DFT results

CdNiO2 [P3m1] by HSE06 -> magnetic moment per atom 0.51 Bohr magnetons per atom
L10 FePd [P4/mmm], at 5 GPa by PBEsol -> magnetic moment per atom 1.60 Bohr magnetons per atom [experiment: Fe0.5Pd0.5 (alloy, Fm-3m) at ambient pressure: saturation moment per atom = 1.604 μB]
L10 NiFe [P4/mmm], -1% biaxial strain in the (001) plane by PBE -> magnetic moment per atom 1.60 Bohr magnetons per atom [experiment: unstrained Fe0.5Ni0.5 (alloy, Fm-3m): saturation moment per atom = 1.65 μB (magnetisation)]
Zr9W3MoCo [P63/mmc] by PBE -> magnetic moment per atom 0.00 Bohr magnetons per atom
MgFeTi2O6 [P1] by PBE+U -> magnetic moment per atom 0.00 Bohr magnetons per atom
Cu2SnO4 [Fd-3m] by PBEsol -> magnetic moment per atom 0.29 Bohr magnetons per atom
Cr2PAs [Pmn2_1] by LDA -> magnetic moment per atom 0.31 Bohr magnetons per atom
MnFe2Ni3 [Pmmm], -2.4% equibiaxial strain in (100) by PBEsol -> magnetic moment per atom 1.31 Bohr magnetons per atom
VWO5 [Amm2] by PW91 -> magnetic moment per atom 0.11 Bohr magnetons per atom
PbCoTaO5 [C2/c] by PBE+U -> magnetic moment per atom 0.00 Bohr magnetons per atom
Mn3Co2Ni [P4/mmm] by PBE -> magnetic moment per atom 2.14 Bohr magnetons per atom
Sr2FeOsO6 [P4/mmm], P4/mmm configuration, 67% heteroatomic pairs by PBE (remark: doubtful) -> magnetic moment per atom 0.52 Bohr magnetons per atom
CuZnO2 [R-3m], at 12 GPa by r2SCAN -> magnetic moment per atom 0.25 Bohr magnetons per atom
Fe3Co2Ni [Cmmm], ε = -1.5% along [010], all other strain components zero by PBE -> magnetic moment per atom 2.04 Bohr magnetons per atom
MnCoPtNi [Pmm2], +1% equibiaxial strain in (100) by LDA -> magnetic moment per atom 1.44 Bohr magnetons per atom
Fe2TiO5 [Cmc2_1], [100] axis strained uniaxially by -1.5% by PBE -> magnetic moment per atom 0.00 Bohr magnetons per atom
Ba2FeNbO6 [P4/mmm], -3% equibiaxial strain in (110) by HSE06 (remark: not the ground state) -> magnetic moment per atom 0.50 Bohr magnetons per atom
FeCoSi [P-3m1], +1.2% equibiaxial strain in (0001) by PBE -> magnetic moment per atom 0.97 Bohr magnetons per atom
MnZnTe2 [Cm], -0.75% equibiaxial strain in (010) by PBE -> magnetic moment per atom 0.00 Bohr magnetons per atom
CsMnMo2O8 [P-1] by PBE+U -> magnetic moment per atom 0.00 Bohr magnetons per atom
Fe3Co3Mg2C2 [P4mm] by r2SCAN -> magnetic moment per atom 0.92 Bohr magnetons per atom
RhCo3 [Pm-3m] by r2SCAN -> magnetic moment per atom 1.71 Bohr magnetons per atom
KNb2VO8 [Pmmn] by r2SCAN -> magnetic moment per atom 0.00 Bohr magnetons per atom
KFeCr2O8 [C2/m], -1% equibiaxial strain in (001) by PBE -> magnetic moment per atom 0.42 Bohr magnetons per atom